In2AlSb3 (I-4m2) was studied in PET-OMat-S (machine-learned potential), where its volume per atom equals 34 Å^3/atom.
Within LDA+SOC, simple cubic bismuth (P = 1 GPa) is found to have an average DOS within approximately ±0.2 eV of the Fermi level of 0.589 states/eV per atom and a Fermi-surface average of v$_F$ of 12.38 10⁵ m/s.
Within DFT-r2SCAN, Ag$_3$Cu$_3$Sn$_2$ (Pm) (-1% strain applied along the [001] axis) is found to have an average DOS within approximately ±0.2 eV of the Fermi level of 0.246 states/eV per atom, an energy relative to the unstrained structure of 0.198 meV per atom and a uniaxial stress σ (positive in tension) of -0.434 GPa.
Within DFT (LDA), palladium diphosphide (C2/c) (remark: doubtful: the gap is so narrow that the bands may be inverted) is found to have an electron band mass of 0.12 m_e.
Within DFT-r2SCAN, AlNi (R$\bar{3}$m) (+1.5% equibiaxial strain in (0001)) is found to have an average DOS within approximately ±0.2 eV of the Fermi level of 0.367 states/eV per atom, a Fermi-surface average of v$_F$ of 6.854 10⁵ m/s, an energy relative to the unstrained structure of 4.816 meV per atom and an avg. in-plane stress (+ = tension) of 4.285 GPa.
CSi3O8 (Cmmm) was studied in DFT-PBEsol, where its compression modulus equals 247 GPa.
Within DFT-PBEsol, MnNiP (P$\bar{6}$2m) (+2.4% (10$\bar{1}$0) biaxial strain, out-of-plane dimension fixed) is found to have a net spin moment of 0.8 μ_B/atom.
Within DFT-PBE, Zn$_2$GaAl$_3$O$_8$ (Cm) (remark: doubtful) is found to have a harmonic average of the effective mass of holes over crystal directions of 1.506 m_e.
Within EAM (force field), TiTaW$_2$Mo$_4$ (R$\bar{3}$m) (-1% equibiaxial strain in (0001)) is found to have a volume per atom of 16 Å^3/atom.
Ba$_2$H$_3$NO$_6$ (P$\bar{6}$2m) (-1% strain applied along the [0001] axis) was studied in DFT-r2SCAN, where its electron band mass equals 3.50 m_e.
Sn$_3$GeSi$_2$N$_8$ (Pm) was studied in DFT-PBEsol, where its shortest N–neighbor distance in the first coordination shell equals 1.732 Å and its maximum first-shell N–neighbour separation r$_{max}$ equals 2.025 Å.
chalcopyrite zinc tin phosphide was studied in DFT-r2SCAN, where its volumetric mass density equals 4.525 g/cm^3, its nearest-neighbor distance averaged over all atoms equals 2.415 Å, its length of lattice vector a equals 5.648 Å, its lattice parameter c equals 11.32 Å and its average distance from the Sn site to its 4 nearest neighbors equals 2.519 Å. Experimentally, it has a density of 4.53 g/cm³ (chalcopyrite, from lattice constants) and a = 5.651 Å.
Within MACE-MPA-0 (machine-learned potential), tungsten(VI) oxide (Pm$\bar{3}$m) (+2.4% strain applied along the [111] axis) is found to have a volume per atom of 14 Å^3/atom. Experiment gives unstrained WO3 (P21/c) a volume of 13.24 Å³/atom (diffraction).
Within MACE-MPA-0 (machine-learned potential), LaAg$_2$ (Imma) (+2% equibiaxial strain in (010)) is found to have a volume per atom of 25 Å^3/atom.
ZrNb$_2$MoN$_4$ (Cm) (+1% equibiaxial strain in (100)) was studied in DFT-PBE, where its average DOS within approximately ±0.2 eV of the Fermi level equals 0.357 states/eV per atom, its energy relative to the unstrained structure equals 3.640 meV per atom and its avg. in-plane stress (+ = tension) equals 5.184 GPa.
GeSi$_3$O$_8$ (C2) (+0.5% equibiaxial strain in (001)) was studied in DFT-PBEsol, where its harmonic average of the effective mass of holes over crystal directions equals 2.283 m_e.
Within PET-OMat-S+D3(BJ) (machine-learned potential), zinc pyroarsenate (C2/m) (+0.5% equibiaxial strain in (100)) is found to have an energy relative to the unstrained structure of 0.369 meV per atom and an avg. in-plane stress (+ = tension) of 0.930 GPa.
V$_2$PBr (Amm2) was studied in DFT-PBE, where its net spin moment equals 0.0 μ_B/atom.
Within PET-MAD-S 1.6 (machine-learned potential), NbVO5 (Cm) (-3.6% biaxial strain in the (001) plane, other dimensions held) is found to have an energy relative to the unstrained structure of 42.16 meV per atom and an avg. in-plane stress (+ = tension) of -15.08 GPa.
Within EAM (force field), TaW$_7$ (Cmmm) is found to have a volume per atom of 16 Å^3/atom.
Within DFT-PBEsol, GaY3N4 (Pm) is found to have an electron band mass of 0.34 m_e.
ZnCdSi2O6 (Cm) was studied in HSE06@PBE, where its calculated energy gap equals 3.1 eV.
Se (Pmma) was studied in DFT-PBE (remark: doubtful), where its nearest-neighbor distance averaged over all atoms equals 2.637 Å and its lattice parameter c equals 4.383 Å.
Within SevenNet-0 (machine-learned potential), Pb2ZrSnO6 (R3m) is found to have a volume per atom of 15 Å^3/atom.